Computed values

At the PBE0@PBE level, antifluorite Li₂S (space group Fm-3m, #225) (biaxial ε∥ = +2.4%, (110) plane) shows a calculated E_gap of 4.93 eV.
At the DFT-LDA level, ordered Ta₀.₂₅Nb₀.₇₅Co₂ (space group P-4m2, #115) (biaxial ε∥ = -3%, (001) plane) shows a calculated E_gap of 0.00 eV.
Measurements on Ru (P63/mmc) at ambient pressure find a band gap of 0 eV (a metal, no gap). At the DFT (PBEsol) level, hcp Ru (space group P6₃/mmc, #194) (at 6 GPa) shows a calculated E_gap of 0.00 eV.
According to SevenNet-l3i5 (machine-learned potential), palladium cobalt silicide (PdCoSi₂) (space group Pmc2₁, #26) has a heat of formation of -0.54 eV per atom.
At the DFT (PBE) level, Ag₂Cu₃NiSn₂ intermetallic (space group Pm, #6) (uniaxial strain ∥ [010]: -3%) shows a d_max from Ni to its first coordination shell of 3.231 Å and an average lateral strain of 1.533 %.
At the PBEsol0 level, indium gallium aluminum phosphide (InGa₃AlP₅) (space group R3m, #160) shows a calculated direct gap Eg,dir of 2.591 eV.
When BaTiO3 (Pm-3m) is measured, the volume is 12.86 Å³/atom (diffraction). At the DFT-LDA level, cubic BaTiO₃ shows a V/N of 12.2 A^3/atom.
At the vdW-DF2 level, manganese zinc sulfide (Mn₂ZnS₃) (space group C2/c, #15) (remark: not the ground state; doubtful: it includes the strain energy of another functional's geometry) shows an energy per atom referenced to the Immm atomic arrangement of -12.70 meV per atom.
At the DFT (r2SCAN) level, Hf₅C₄N (space group R-3m, #166) (biaxial ε∥ = +1.2%, (0001) plane) shows a N(E) within ~0.2 eV of EF of 0.136 states/eV per atom, an elastic strain energy of 5.960 meV per atom and an average in-plane stress (σxx + σyy)/2 (tensile > 0) of 6.665 GPa.
At the vdW-DF-cx level, Janus PtSSe (space group P3m1) shows a V/N of 19.2 A^3/atom.
At the r2SCAN+rVV10 level, a free-standing 2D crystal of H₂FeO₂ (in-plane εxx = εyy = +1%) shows a magnetic moment per atom of 0.80 μB per atom.
According to PET-OMat-S (machine-learned potential), AlWCo4 (space group F-43m) has a heat of formation of -0.07 eV per atom.
At the GFN1-xTB (tight binding) level, tungsten cobalt nickel silicide (WCo₂Ni₂Si₇) (space group R3m, #160) (biaxial ε∥ = -0.5%, (0001) plane) (remark: doubtful: it relaxed to a cell whose proportions differ from the given one's by over 8%) shows an elastic strain energy of 0.392 meV per atom and an average in-plane stress (σxx + σyy)/2 (tensile > 0) of -0.920 GPa.
At the DFT (r2SCAN) level, Sr2TiSi2O8 (space group P4bm) shows a calculated E_gap of 4.47 eV.
At the revPBE level, Sc5Al2N7 (space group C2/m) (-1.5% biaxial strain in the (001) plane) shows a calculated direct gap Eg,dir of 1.275 eV.
At the rev-vdW-DF2+U level, rubidium nickel chloride (RbNiCl₃) (space group P6₃/mmc, #194) (remark: doubtful) shows a hole eff. mass (directional harmonic avg.) of 1.418 m₀.
At the DFT-LDA level, GeBi4Te7 (space group P-3m1) shows a V/N of 31.5 A^3/atom.
At the DFT (PBE) level, TiHfCN (space group P4/mmm) (+2% biaxial strain in the (001) plane) shows a N(E) within ~0.2 eV of EF of 0.320 states/eV per atom, a ⟨vF⟩ of 6.280 10⁵ m/s, an elastic strain energy of 14.59 meV per atom and an average in-plane stress (σxx + σyy)/2 (tensile > 0) of 10.05 GPa.
Experiment gives CdSe (P63mc) a band gap of 1.7 eV (300 K). At the DFT (PBE) level, wurtzite CdSe (space group P6₃mc, #186) shows a calculated direct gap Eg,dir of 0.549 eV.
According to TPSS, ZrN (space group P63/mmc) (remark: doubtful) has a N(E) within ~0.2 eV of EF of 0.432 states/eV per atom and a ⟨vF⟩ of 6.119 10⁵ m/s.
In the lab, Cd0.25Zn0.75S (alloy, P63mc) shows a band gap of 3.2 eV (film, optical absorption). At the HSE06@PBE level, ordered Cd₀.₂₅Zn₀.₇₅S (space group Amm2, #38) shows a calculated E_gap of 2.93 eV.
At the revPBE level, AuAlTeSe (space group P4/nmm, #129) shows a N(E) within ~0.2 eV of EF of 0.233 states/eV per atom.
At the DFT (r2SCAN) level, copper cadmium gallium oxide (CuCdGaO₃) (space group P3m1, #156) (at 8 GPa) shows a lattice parameter a of 3.018 Å, a lattice constant c of 8.074 Å, a mass density of 7.655 g cm⁻³, a mean nearest-neighbour (NN) spacing of 2.077 Å, a minimum distance from O to its nearest neighbors of 1.983 Å and a d_max from O to its first coordination shell of 2.262 Å.
According to DFT-LDA, ordered Sn₀.₅Ge₀.₅Se₂ (space group P-3m1, #164) (remark: doubtful: it includes the strain energy of another functional's geometry) has a heat of formation of -0.21 eV per atom.
According to MS2, Zr₅C₂N₃ (space group R-3m, #166) (biaxial ε∥ = -2.25%, (0001) plane) has a N(E) within ~0.2 eV of EF of 0.252 states/eV per atom.
At the DFT (PBEsol) level, spinel MnGa₂O₄ (uniaxial strain ∥ [110]: -1.5%) shows a mass density of 5.750 g cm⁻³, a mean nearest-neighbour (NN) spacing of 2.000 Å, a minimum distance from Mn to its nearest neighbors of 2.010 Å, a d_max from Mn to its first coordination shell of 2.013 Å and an average lateral strain of 0.500 %.
According to PET-OMat-S+D3(BJ) (machine-learned potential), Sn₂Ti₂S₇Se (space group P3m1, #156) has a heat of formation of -0.91 eV per atom.
At the CHGNet 0.3.0 (machine-learned potential) level, cadmium tin oxide (CdSnO₂) (space group I4mm, #107) (same cell size and shape as CuSnO₂) (remark: doubtful: it relaxed to a cell whose proportions differ from the given one's by over 8%) shows a c11 of 96.16 GPa, a c12 of 69.69 GPa, a c13 of 66.91 GPa, a c33 of 155.7 GPa and a c44 of -17.42 GPa.
At the r2SCAN+D3(BJ) level, La₂Ag₃Cu₃Al₄ intermetallic (space group Amm2, #38) shows a N(E) within ~0.4 eV of EF of 0.424 states/eV per atom.
At the DFT (r2SCAN) level, CaCu₅ intermetallic (space group P6/mmm, #191) (biaxial ε∥ = +1%, (0001) plane) shows a V/N of 15.0 A^3/atom.
According to AM05, Ga3As2Sb (space group Pm) (remark: doubtful: it includes the strain energy of another functional's geometry) has a heat of formation of -0.26 eV per atom.
At the DFT (PBEsol) level, Ta₂W₃ intermetallic (space group Fmmm, #69) (biaxial ε∥ = +1.2%, (010) plane) shows a d_max from Ta to its first coordination shell of 2.812 Å and an out-of-plane strain normal to (010) of -1.333 %.